First-principles data

We ran PBEsol on tetragonal VNi₂Si₂ (I4/mmm) and found that its V/N is 12.1 Å³ per atom.
When rhombohedral PbCrF₆ (R3̄m) is calculated with PBEsol, the V/N is 12.6 Å³ per atom.
We ran PBEsol on monoclinic MnGeO₃ (collinear AFM, moments changing sign from one (001) plane to the next) and found that its V/N is 11.7 Å³ per atom. In the lab, MnGeO3 (Pbca) shows a volume of 12.20 Å³/atom (diffraction).
When BiNiO3 (R3c) (+1% uniaxial strain along [0001]) is calculated with PET-OMAD-S (machine-learned potential), the V/N is 11.2 Å³ per atom.
We ran r²SCAN on tetragonal CoNb₆ (I4/mmm) (uniaxial strain ε = +0.75% along [001]) and found that its V/N is 16.9 Å³ per atom.
We ran r²SCAN on cubic Pb₂HfNbO₆ (Fm3̄m) and found that its V/N is 13.7 Å³ per atom.
We ran PET-MAD-S 1.6 (machine-learned potential) on hexagonal LaTlSeTe (P6̄m2) (-1.6% equibiaxial strain in (0001)) and found that its V/N is 34.8 Å³ per atom.
When trigonal CaRhO₆Br (P312) (-2.4% equibiaxial strain in (0001)) is calculated with HSE06, the V/N is 11.8 Å³ per atom.
When tetragonal AgCuBi₂O₂S₂ (P4̄m2) is calculated with rev-vdW-DF2, the V/N is 17.0 Å³ per atom.
When rhombohedral MgZnPbTiO₆ (R3) is calculated with PET-OMat-S (machine-learned potential), the V/N is 11.7 Å³ per atom.
We ran r²SCAN on orthorhombic TiNb₂Mo₃ (Cmmm) (+1.5% equibiaxial strain in (010)) and found that its V/N is 16.5 Å³ per atom.
We ran r²SCAN+D3(BJ)-ATM+SOC on hexagonal Y₂TiCu₆ (P6/mmm) and found that its V/N is 16.2 Å³ per atom.
When B1 CdO (-1% equibiaxial strain in (001)) is calculated with PBEsol, the V/N is 12.7 Å³ per atom. As measured, unstrained CdO (Fm-3m) has a volume of 12.94 Å³/atom (diffraction).
When MgBeSi2As4 (I-4) (-2% biaxial strain in the (001) plane) is calculated with MACE-MPA-0 (machine-learned potential), the V/N is 21.4 Å³ per atom.
When orthorhombic Y₃Pd₃CdIn₂ (Amm2) is calculated with r²SCAN, the V/N is 21.8 Å³ per atom.
We ran PET-OMAD-S (machine-learned potential) on triclinic Mg₂V₂O₇ (P1̄) (+3% equibiaxial strain in (001)) and found that its V/N is 12.5 Å³ per atom. In the lab, unstrained Mg2V2O7 (P-1) shows a volume of 12.13 Å³/atom (diffraction).
When hexagonal VPtAl (P6₃/mmc) is calculated with r²SCAN, the V/N is 14.9 Å³ per atom.
We ran PBEsol on orthorhombic Fe₂CoPt₂Ni₃ (Pmmm) (pressurized to 16 GPa) and found that its V/N is 11.2 Å³ per atom.
We ran PBEsol on monoclinic Sc₆HfZrO₂ (Cm) and found that its V/N is 18.3 Å³ per atom.
We ran PET-OMat-S (machine-learned potential) on rhombohedral Sr₂Cu₂Al (R3̄m) (+1.2% equibiaxial strain in (0001)) and found that its V/N is 30.1 Å³ per atom.
We ran PBEsol on rhombohedral Mg₄PdAg₂ (R3̄m) and found that its V/N is 18.8 Å³ per atom.
When cubic K₂RuI₆ (Fm3̄m) is calculated with MACE-MPA-0 (machine-learned potential), the V/N is 40.6 Å³ per atom.
When PX-phase PbTiO₃ (pressurized to 5 GPa) is calculated with PET-OMAD-S (machine-learned potential), the V/N is 13.5 Å³ per atom. Experimentally, PbTiO3 (I4/m) at ambient pressure has a volume of 14.65 Å³/atom (293 K, diffraction).
We ran PET-OMat-S (machine-learned potential) on tetragonal Sc₄Rh₈Zn₂InGa (I4/mmm) and found that its V/N is 15.6 Å³ per atom.
When orthorhombic Ta₄Au (Fmmm) (-0.8% equibiaxial strain in (001)) is calculated with PBEsol, the V/N is 17.3 Å³ per atom.
We ran MACE-MPA-0 (machine-learned potential) on monoclinic PtNi₃Ge₂Si₂ (Pm) and found that its V/N is 13.7 Å³ per atom.
We ran LDA on cubic TiMn₂ (Fd3̄m) (noncollinear tetrahedral spin configuration) (remark: doubtful) and found that its V/N is 11.9 Å³ per atom. Measurements on TiMn2 (P63/mmc) find a volume of 13.27 Å³/atom (diffraction).
We ran PET-OMAD-S+D3(BJ) (machine-learned potential) on C6H4ClN3 (P-1) and found that its V/N is 10.2 Å³ per atom. Experiment gives it a volume of 10.63 Å³/atom (100 K, diffraction).
When rhombohedral ordered CdSe₀.₈Te₀.₂ (R3m) (-0.5% equibiaxial strain in (112̄0)) is calculated with PBEsol, the V/N is 29.2 Å³ per atom.
When monoclinic ordered NbSe₀.₇₅S₁.₂₅ (Cm) (Cm-type order, 58% pairs of dissimilar atoms) is calculated with r²SCAN+D3(BJ), the V/N is 20.4 Å³ per atom.
When delta-AuSn (+1% equibiaxial strain in (0001)) is calculated with CHGNet 0.3.0 (machine-learned potential), the V/N is 24.1 Å³ per atom. Experimentally, unstrained AuSn (P63/mmc) has a volume of 22.35 Å³/atom (diffraction).
When AlWTiHf2N5 (Imm2) (+2% uniaxial strain along [010]) is calculated with r²SCAN, the V/N is 10.4 Å³ per atom.